First-principles data

With r2SCAN+rVV10+SOC, we obtain for Ba$_2$MgInZn$_2$Ga$_4$ (space group C222) ((001) biaxial strain, ε = -0.5%) a computed band gap of 0.0 eV.
With mBEEF, we obtain for YZrIr$_2$Al intermetallic (space group I-4m2) (-1.2% uniaxial deformation along [001]) a computed band gap of 0.0 eV.
Calculations on CaSiSeO$_6$ (space group P312) with r2SCAN yield a m$_e$* of 0.67 m_e.
Calculations on the indium aluminum nitride InAl$_3$N$_4$ (space group Pm) with PBEsol yield a computed band gap of 2.1 eV.
Calculations on AgAlSe2 (space group P-4m2) with PBEsol yield a volume per atom of 24 Å³ per atom. Measurements on AgAlSe2 (I-42d) find a volume of 23.83 Å³/atom (diffraction).
With r2SCAN+D3(BJ), we obtain for the magnesium cadmium zinc sulfide MgCdZn$_2$S$_4$ (space group R3m) a ΔH$_f$ of -1.1 eV/atom.
Calculations on Ag$_3$AuInSn intermetallic (space group P3m1) with HSE06 yield a volume per atom of 20 Å³ per atom.
With PET-MAD-S 1.6 (machine-learned potential), we obtain for In$_2$Si$_2$S$_3$O$_3$ (space group P1) (+2% uniaxial deformation along [001]) a lowest zone-center optical phonon frequency (negative if imaginary) of 62.93 1/cm.
With r2SCAN, we obtain for NiPd$_2$Zn intermetallic (space group Fm-3m) a N(E) within ~0.2 eV of E$_F$ of 0.810 states/eV per atom, a mean Fermi velocity ⟨v$_F$⟩ of 2.424 10⁵ m/s, a spin polarization P close to the Fermi level of -78.44 %, a maximum site-projected spin moment of 0.820 μB, a direction-averaged Drude plasma frequency of 4.731 eV and a bulk resistivity × MFP, directional mean of 11.46 10⁻¹⁶ Ω m².
With HSE12s, we obtain for the strontium zinc gallium silicide SrZn$_2$GaSi (space group I4mm) (+0.8% uniaxial deformation along [100]) a volume per atom of 20 Å³ per atom.
With revPBE0, we obtain for the calcium silver sulfide CaAg$_2$S$_4$ (space group I4$_1$/a) a computed band gap of 1.0 eV.
Calculations on ZnAlGaSe$_3$Te (space group P1) with PBEsol yield a volume per atom of 25 Å³ per atom.
Calculations on NbAu4 (space group I4/m) (-2.4% uniaxial strain along [001], other dimensions held) with HSEsol yield a N(E) within ~0.2 eV of E$_F$ of 0.620 states/eV per atom, an E$_{strain}$ of 7.976 meV per atom and a σ (uniaxial, tension positive) of -6.383 GPa.
With r2SCAN+D3(BJ), we obtain for Li$_2$RaSiS$_4$ (space group I-42m) a lowest zone-center optical phonon frequency (negative if imaginary) of 81.61 1/cm, an orientationally averaged electronic relative permittivity ε$_r$,∞ of 4.235, a direction-averaged n(0) of 2.058 and a double refraction (n$_e$ − n$_o$) of 0.017.
Calculations on ZrNbCB (space group P4/mmm) with WC yield a ΔH$_f$ of -0.6 eV/atom.
Calculations on Au2AgNiIn2 (space group C2) (+1% biaxial strain in the (010) plane) with r2SCAN (remark: without LO-TO splitting) yield a highest optical phonon frequency at Γ of 212 1/cm.
Calculations on CrB-type YGe (space group Cmcm) with PBEsol yield a volume per atom of 22 Å³ per atom.
Calculations on aluminum monotelluride (space group Fm-3m) with LDA yield a ΔH$_f$ of -0.2 eV/atom.
With r2SCAN, we obtain for hexagonal lanthanum oxide (+1.8% shear deformation between [1-100] and [0001]) (remark: without LO-TO splitting) a highest optical phonon frequency at Γ of 442 1/cm. Measurements on unstrained La2O3 (P-3m1) find a highest zone-centre phonon of 408 cm⁻¹ (single crystal, Raman spectroscopy).
Calculations on HfMnPdRh intermetallic (space group F-43m) with SCAN (remark: doubtful: it includes the strain energy of another functional's geometry) yield a ΔH$_f$ of -0.7 eV/atom.
With PBEsol+SOC, we obtain for the strontium chromium fluoride SrCrF$_6$ (space group R-3m) a magnetic moment per atom of 0.2 Bohr magnetons per atom.
Calculations on the strontium lanthanum tantalum oxide Sr$_2$LaTaO$_6$ (space group R-3) with CAM-B3LYP (remark: without LO-TO splitting) yield a highest optical phonon frequency at Γ of 794 1/cm.
With r2SCAN+SOC, we obtain for K$_2$AuBr$_3$Cl (space group Amm2) a volume per atom of 33 Å³ per atom.
Calculations on the calcium magnesium aluminum nitride CaMg$_2$Al$_2$N$_4$ (space group Cm) with PBEsol yield a ΔH$_f$ of -1.1 eV/atom.
Calculations on the scandium gallium nitride Sc$_2$GaN$_3$ (space group C2/c) with r2SCAN yield a lowest zone-center optical phonon frequency (negative if imaginary) of 59.67 1/cm.
Calculations on ZrNbMn$_2$ intermetallic (space group P4/mmm) with r2SCAN yield a magnetic moment per atom of 0.1 Bohr magnetons per atom.
Calculations on Cd$_2$Mg$_2$SSe$_3$ (space group P3m1) with HSE06 yield a ΔH$_f$ of -1.1 eV/atom.
With PET-OMat-S (machine-learned potential), we obtain for BePb3S2Te2 (space group R3m) (remark: without LO-TO splitting) a highest optical phonon frequency at Γ of 485 1/cm.
With PBEsol+SOC, we obtain for BiZn₄CsAs₂ (space group P4/mmm, tetragonal) a N(E) within ~0.2 eV of E$_F$ of 0.119 states/eV per atom.
With SevenNet-0 (machine-learned potential), we obtain for the strontium mercury fluoride SrHgF$_4$ (space group P4/mmm) (remark: without LO-TO splitting) a highest optical phonon frequency at Γ of 353 1/cm.
Calculations on PtPbPO6 (space group P312) (on the lattice of PtPbAsO6) with HSE06 yield a N(E) within ~0.2 eV of E$_F$ of 0.306 states/eV per atom.
Calculations on zinc tungstate (space group I4$_1$/a) with LDA yield a ΔH$_f$ of -2.2 eV/atom. In the lab, ZnWO4 (P2/c) shows a formation enthalpy of -1231 kJ/mol (298 K, Kubaschewski's thermochemical tables).